BEEF-vdW gives CuAl2-type AgIn₂ (at a pressure of 2 GPa) an atomic volume of 23.5 Å3/atom. As measured, AgIn2 (I4/mcm) at ambient pressure has a volume of 22.17 Å³/atom (diffraction).